According to DFT-PBE, CsMn2P2 (space group I4/mmm) has a lattice constant a of 3.818 Å, a lattice constant c of 14.81 Å, a density of 4.687 g/cm³, a mean distance to the nearest neighbour of 2.554 Å and a shortest distance between two atoms of 2.280 Å. Measurements on CsMn2P2 (I4/mmm) find a = 4.074, c = 14.12 Å (10 K, X-ray powder diffraction).
According to HSE06@PBE, a (101)-oriented surface of KInTe2 (space group I4/mcm) (11.4 Å film) has an electron affinity of 3.30 eV.
At the DFT-PBEsol level, a (010)-oriented surface of GaAlS3 (space group C2/m) (3.6 Å film) shows a theoretical band gap of 1.47 eV.
At the DFT-PBE level, a neutral selenium vacancy defect (Vac_Se) in BiCuSeO (space group P4/nmm) (32-atom cell, from the pure elements) shows a formation energy of 2.23 eV.
At the DFT-PBEsol level, a (110)-oriented surface of HfFeSe (space group F-43m) (4.1 Å film) (remark: doubtful) shows a surface energy of 1.64 J/m².
According to PET-OMat-S (machine-learned potential), a (10-10)-oriented surface of NbTiN2 (space group P-3m1) (10.1 Å film) has a surface energy of 1.50 J/m².
According to DFT (LDA), a sheet of HfVS4 (space group P2/m) (1 layer) has a work function of 5.99 eV.
According to PET-OMat-S (machine-learned potential), a (110)-oriented surface of CoNiSi4 (space group C2/m) (10.8 Å film) has a surface energy of 1.67 J/m².